Computed values

crystal, space group, system, method, remark, result, observed
GaPtV, No. 194, -, PBEsol, not the ground state; doubtful, formation energy -0.48 eV per atom, -
NbBi2KO6, No. 146, -, HSE06, doubtful: it includes the strain energy of another functional's geometry, formation energy -1.83 eV per atom, -
CuCN2, No. 166, uniaxially strained by -4.5% along [0001], PBEsol+DMFT, -, largest lasting moment of a d shell in the paramagnet 0.038 μB; largest instantaneous moment of a d shell 0.529 μB; mass enhancement of the quasiparticles 1.036, -
Al4CuLuGe2, No. 166, -, N12, doubtful: it includes the strain energy of another functional's geometry, formation energy -0.25 eV per atom, -
TlY2RbSe4, No. 187, -, PBEsol, -, calculated smallest direct gap 2.401 eV, -
B6As5Sb, No. 8, -, GFN1-xTB (tight binding), -, volume 13.6 Å³ per atom, -
BiTeSe3, No. 11, pressurized to 2 GPa, r²SCAN, -, longest distance from Se to its first shell of neighbours 3.207 Å; change in volume -7.406 %, -
SnTi2Ca2O8, No. 12, -, DD-RSH-CAM, -, calculated band gap 6.47 eV, -
tetragonal scheelite VBiO4, No. 88, +0.8% (001) biaxial strain, PBEsol, -, electron effective mass 1.07 electron masses, -
Al7Cu6Pt, No. 10, -, MACE-MPA-0 (machine-learned potential), doubtful: it relaxed to a cell whose proportions differ from the given one's by over 8%, volume 13.5 Å³ per atom, -
Au2Pd2AgNi, No. 156, -, WC, doubtful, spin polarisation near the Fermi level -45.29 %, -
SnC, No. 186, -, PBEsol, -, volume 15.9 Å³ per atom, -
ordered InP0.4As0.6, No. 119, +0.8% (110) biaxial strain, SOGGA11, -, "energy relative to the unstrained cell 0.590 meV/atom; mean in-plane stress, positive in tension 0.451 GPa", -
PbSn3Ag2As6, No. 1, -, PBEsol, -, calculated band gap 0.00 eV, -
Zn2AgAu, No. 225, -, MACE-MPA-0 (machine-learned potential), -, volume 16.1 Å³ per atom, volume 15.60 Å³/atom (diffraction)
LiY2RuO6, C2/m, -, PBEsol, -, volume 11.2 Å³ per atom, -
Cs2LiOsC6N6, Fm-3m, -, PBEsol, -, magnetic moment 0.06 μB per atom, -
SrP, No. 12, -, HSE06, -, density of states within about 0.2 eV of the Fermi level 0.329 states/eV per atom, -
Fe2Ca3O4Cl2, No. 139, -, PET-OMat-S (machine-learned potential), without LO-TO splitting, highest zone-center phonon 570 cm⁻¹, -
Co6SiSb, P4/mmm, -, PBEsol+SOC, -, magnetic moment 0.19 μB per atom, -
VC, P-6m2, -, PBEsol+DMFT, -, largest lasting moment of a d shell in the paramagnet 0.266 μB; largest instantaneous moment of a d shell 1.744 μB; mass enhancement of the quasiparticles 1.258, -
Cr4Co8Sn3Si, R-3m, -, r²SCAN, -, magnetic moment 1.01 μB per atom, -
InRu4Zr5, No. 123, uniaxially strained by -1.2% along [100], HSE06, -, calculated band gap 0.00 eV, -
ZnFeSr2O6, No. 225, pressurized to 3 GPa, SCAN, -, density of states within about 0.2 eV of the Fermi level 0.415 states/eV per atom; spin polarisation near the Fermi level -94.30 %; largest spin moment on one atom 2.372 μB, -